{"compound": "vanadyl molybdate (VMoO5)", "space_group": "No. 85", "method": "r²SCAN+U+rVV10", "E_f [eV per atom]": -2.13}
{"compound": "AsHfNi", "space_group": "No. 160", "method": "r²SCAN", "E_f [eV per atom]": -0.81}
{"compound": "As2Ba2Cd", "space_group": "No. 72", "method": "r²SCAN", "E_f [eV per atom]": -1.12}
{"compound": "tetragonal molybdenum monoboride", "method": "r²SCAN", "E_f [eV per atom]": -0.53, "experiment": "formation enthalpy = -103.9 kJ/mol, or -0.5384 eV/atom (powder, 298 K)"}
{"compound": "Al3GaN4", "space_group": "No. 156", "method": "r²SCAN", "E_f [eV per atom]": -1.38}
{"compound": "AlFe2O12V3", "space_group": "No. 63", "method": "r²SCAN+U", "E_f [eV per atom]": -2.30}
{"compound": "TaNbC", "space_group": "Pca21", "method": "r²SCAN", "E_f [eV per atom]": -0.61}
{"compound": "Al3BC3", "space_group": "P63/mmc", "method": "HSE06+D3", "E_f [eV per atom]": -0.15}
{"compound": "BaGaO6SrTa", "space_group": "No. 216", "method": "r²SCAN", "E_f [eV per atom]": -3.02}
{"compound": "Ir3NiW4", "space_group": "No. 38", "method": "r²SCAN", "E_f [eV per atom]": -0.21}
{"compound": "Sb4TiV", "space_group": "No. 124", "method": "r²SCAN", "E_f [eV per atom]": -0.25}
{"compound": "titanium diantimonide (TiSb2)", "space_group": "No. 140", "method": "r²SCAN", "E_f [eV per atom]": -0.42}
{"compound": "ScSbO2S", "space_group": "Pnma", "method": "HSE06+D3", "E_f [eV per atom]": -2.11}
{"compound": "Li2O16Sc2TeW3", "space_group": "No. 3", "method": "r²SCAN", "E_f [eV per atom]": -2.48}
{"compound": "BaHf3Sb4", "space_group": "Fmmm", "method": "r²SCAN+rVV10", "E_f [eV per atom]": -0.77}
{"compound": "CrTe2", "space_group": "P-3m1", "method": "r²SCAN+rVV10", "E_f [eV per atom]": -0.31}
{"compound": "GeMo8N32Zn23", "space_group": "No. 8", "method": "r²SCANh", "E_f [eV per atom]": -0.32}
{"compound": "BeTe2Zn", "space_group": "No. 122", "method": "HSE", "E_f [eV per atom]": -0.55}
{"compound": "Ru3Nb4O14", "space_group": "P42/mnm", "method": "SCAN", "E_f [eV per atom]": -2.26}
{"compound": "CsNb8O14", "space_group": "No. 12", "method": "r²SCAN", "E_f [eV per atom]": -2.62}
{"compound": "Cs2F3O3Tc", "space_group": "No. 186", "method": "r²SCAN", "E_f [eV per atom]": -2.32}
{"compound": "GaInO5Ti", "space_group": "No. 14", "method": "r²SCAN+rVV10", "E_f [eV per atom]": -2.49}
{"compound": "copper(I) orthovanadate (Cu3VO4)", "space_group": "No. 121", "method": "HSE06+D3", "E_f [eV per atom]": -1.18}
{"compound": "As8MoTe8W3", "space_group": "No. 160", "method": "optB86b-vdW", "E_f [eV per atom]": -0.05}
{"compound": "BiMg2O6V", "space_group": "No. 62", "method": "HSE", "E_f [eV per atom]": -2.33}
{"compound": "BiNb2S4", "space_group": "No. 12", "method": "r²SCAN+rVV10", "E_f [eV per atom]": -1.10}
{"compound": "Cd7Cu4Na", "space_group": "No. 127", "method": "GGA-PBEsol", "E_f [eV per atom]": 0.05}
{"compound": "Ag2AlHf4N2", "space_group": "No. 194", "method": "r²SCAN", "E_f [eV per atom]": -0.92}
{"compound": "CuKPt", "space_group": "No. 129", "method": "r²SCAN+rVV10", "E_f [eV per atom]": 0.16}
{"compound": "AcCu7In6O14", "space_group": "No. 148", "method": "r²SCANh", "E_f [eV per atom]": -1.48}
{"compound": "Na10H(CH3)(CN2)4", "space_group": "P-1", "method": "r²SCAN+rVV10", "E_f [eV per atom]": -0.48}
{"compound": "chalcopyrite-type zinc germanium diphosphide", "method": "r²SCAN", "E_f [eV per atom]": -0.29, "experiment": "formation enthalpy = -96.7 kJ/mol"}